{"compound": "ordered K1.5Na0.5PO3F", "space_group": "P-3m1", "expt.": "a = 5.761, c = 7.374 Å (diffraction)", "method": "DFT-HSE06", "unit-cell edge length a [Å]": 5.789, "unit-cell parameter c [Å]": 7.425}
{"compound": "ZrTiO4", "space_group": "C2/m", "system": "(001) surface, 7.2 Å film", "method": "DFT-PBEsol", "surface energy per unit area [J/m²]": 1.37}
{"compound": "Ca2Mg3O6Sr", "space_group": "C2/m", "method": "HSE06+BSE", "index of refraction at 589 nm (excitons included)": 1.973}
{"compound": "Mo4Si10V", "space_group": "I4/mmm", "system": "As_{Si} center (site 1 of 5), with 10% arsenic", "method": "r2SCAN+D3(BJ)-ATM+SOC", "DOS near E_F (about ±0.4 eV) [states/eV per atom]": 0.146}
{"compound": "SiTe2", "space_group": "P21/c", "system": "sheet, 2 layers", "method": "HSE03", "ionization potential (IP) [eV]": 5.46}
{"compound": "Cu3FS3Te", "space_group": "R3m", "system": "Al_{Te} center, 1 of 4 replaced", "method": "DFT-r2SCAN", "energy of substitution [eV]": -3.83}
{"compound": "C5Nb2Ta4", "space_group": "C2/m", "system": "(110)-oriented surface, 13.5 Å thick film", "method": "r2SCAN+SOC", "work function φ [eV]": 3.61}
{"compound": "AuMgZn2", "space_group": "I-4m2", "system": "(100)-oriented surface, 12.2 Å thick film", "method": "HSEsol+SOC", "remark": "doubtful: it includes the strain energy of another functional's geometry", "surface energy per unit area [J/m²]": 1.11}
{"compound": "Sc2SbSe", "space_group": "Pmmn", "system": "(001) surface, 13.8 Å film", "method": "DFT-PBEsol", "surface energy per unit area [J/m²]": 1.07}
{"compound": "RhSrZn", "space_group": "P4/nmm", "system": "(100)-oriented surface, 6.7 Å thick film", "method": "DFT-r2SCAN", "surface energy per unit area [J/m²]": 0.90}
{"compound": "Mo2N6V3Zr", "space_group": "P3m1", "method": "DFT-PBEsol", "DOS near E_F (about ±0.4 eV) [states/eV per atom]": 0.498, "modulus of rigidity (Hill average) [GPa]": 219.0, "Young's modulus (Voigt–Reuss–Hill average) [GPa]": 538.9, "stiffness matrix element C11 [GPa]": 552.5, "stiffness matrix element C12 [GPa]": 175.1, "stiffness matrix element C13 [GPa]": 209.2}
{"compound": "InPt3", "space_group": "P6_3/mmc", "system": "(0001)-oriented surface, 9.2 Å thick film", "method": "OFR2", "remark": "doubtful: it includes the strain energy of another functional's geometry", "surface energy per unit area [J/m²]": 1.50}
{"compound": "Co2Ni3Pt", "space_group": "C2/m", "system": "neutral Pt_{Co} center (next to 6 Co and 6 Ni), supercell size: 36 atoms", "method": "DFT-r2SCAN", "DOS near E_F (about ±0.4 eV) [states/eV per atom]": 0.987, "spin polarization P close to the Fermi level [%]": -70.45, "net spin magnetic moment per cell [Bohr magnetons]": 36.4, "largest atomic spin magnetic moment [Bohr magnetons]": 1.983}
{"compound": "LaAuAl", "space_group": "Imm2", "system": "(100) surface, 6.9 Å film", "method": "DFT-PBEsol", "work function φ [eV]": 3.53}
{"compound": "CoFe5Pt2", "space_group": "I4/mmm", "system": "neutral Fe_{Pt} center, supercell size: 32 atoms", "method": "DFT-PBEsol", "DOS near E_F (about ±0.4 eV) [states/eV per atom]": 1.204, "spin polarization P close to the Fermi level [%]": -29.03, "net spin magnetic moment per cell [Bohr magnetons]": 63.31, "largest atomic spin magnetic moment [Bohr magnetons]": 2.646}
{"compound": "B2Ba2MnO6", "space_group": "C2/m", "system": "(010)-oriented surface, 8.0 Å thick film", "method": "HISS", "remark": "not the ground state", "conduction band minimum below the vacuum level [eV]": 1.67}
{"compound": "CoNi3Pt4", "space_group": "C2/m", "system": "neutral v_{Ni} center (next to 2 Co, 4 Ni and 6 Pt), supercell size: 24 atoms", "method": "DFT-HSE06", "DOS near E_F (about ±0.4 eV) [states/eV per atom]": 0.317, "spin polarization P close to the Fermi level [%]": -11.81, "net spin magnetic moment per cell [Bohr magnetons]": 17.52, "largest atomic spin magnetic moment [Bohr magnetons]": 2.345}
{"compound": "ordered Cd0.6Zn0.4S0.6Se0.4", "space_group": "Imm2", "system": "(100)-oriented surface, 6.0 Å thick film", "method": "PET-MAD-S 1.6 (machine-learned potential)", "surface energy per unit area [J/m²]": 0.47}
{"compound": "AsAu2Ba2Sn", "space_group": "P-6m2", "system": "neutral v_{Ba} center, relative to the pure elements, supercell of 24 atoms", "method": "DFT-r2SCAN", "formation enthalpy [eV]": 4.03}
{"compound": "Ge2Ru2Sr", "space_group": "Fddd", "system": "(001)-oriented surface, 9.7 Å thick film", "method": "DFT-r2SCAN", "average distance from each atom to its closest neighbor [Å]": 2.538, "vertical distance between the film's topmost and bottommost nuclei [Å]": 9.027, "minimum atomic pair distance r_min [Å]": 2.316}
{"compound": "Co5FePd2", "space_group": "P3m1", "system": "(11-20)-oriented surface, 3.8 Å thick film", "method": "DFT-HSE06", "theoretical band gap [eV]": 0.00}
{"compound": "Cd7Se8Y", "space_group": "P4/mmm", "system": "distant dopant pair", "method": "HSE12s", "remark": "doubtful: it includes the strain energy of another functional's geometry", "pair interaction energy E_int (negative values indicate attraction) [eV]": 0.812}
{"compound": "PRhTi", "space_group": "P-62m", "system": "(10-10)-oriented surface, 10.8 Å thick film", "method": "vdW-DF-cx", "theoretical band gap [eV]": 0.00}
{"compound": "ordered In0.4Al0.6Sb", "space_group": "I-4m2", "system": "Te_{Sb} center (site 2 of 3), 1 of 15 replaced", "method": "DFT-r2SCAN", "unit-cell edge length a [Å]": 4.474, "unit-cell parameter c [Å]": 31.87, "average distance from the impurity site to the 4 nearest atoms [Å]": 2.850, "lattice volume change on a per-atom basis [%]": 0.895}
{"compound": "Se3TaTl", "space_group": "Pnma", "system": "(010)-oriented surface, 3.6 Å thick film", "method": "HSE12", "conduction band minimum below the vacuum level [eV]": 4.65}
{"compound": "GaGeN2Ti4", "space_group": "P-6m2", "system": "Zn_{Ga} center, 1 of 4 replaced", "method": "v2-sregTM", "DOS near E_F (about ±0.4 eV) [states/eV per atom]": 0.482}
{"compound": "O6SrW2", "space_group": "C2/m", "system": "neutral v_{O} center (site 1 of 2), relative to the pure elements, supercell of 27 atoms", "method": "DFT-r2SCAN", "formation enthalpy [eV]": 5.62}
{"compound": "CaMg2S3", "space_group": "Immm", "system": "(010) surface, 5.4 Å film", "method": "DFT-HSE06", "theoretical band gap [eV]": 4.14}
{"compound": "AlAs3Ga5Sb3", "space_group": "Pm", "system": "neutral Al_{Ga} center (site 5 of 5), relative to the pure elements, supercell of 24 atoms", "method": "SOGGA", "remark": "doubtful: it includes the strain energy of another functional's geometry", "formation enthalpy [eV]": -0.01}
{"compound": "BaCuLaSe3", "space_group": "Pnma", "system": "Sr_{La} center, 1 of 8 replaced", "method": "GAM", "theoretical largest E_g near the Fermi energy [eV]": 1.509, "theoretical energy gap between occupied and unoccupied states [eV]": 0.000}
{"compound": "ordered Mg0.5Hg0.25Zn0.25Te", "space_group": "P-4m2", "system": "Cd_{Zn} center, 1 of 4 replaced", "method": "DFT-r2SCAN", "theoretical largest E_g near the Fermi energy [eV]": 1.425, "theoretical energy gap between occupied and unoccupied states [eV]": 1.425}
{"compound": "FLaO3Se", "space_group": "P-1", "system": "(100)-oriented surface, 9.2 Å thick film", "method": "DFT-r2SCAN", "average distance from each atom to its closest neighbor [Å]": 1.860, "vertical distance between the film's topmost and bottommost nuclei [Å]": 8.749, "minimum atomic pair distance r_min [Å]": 1.668}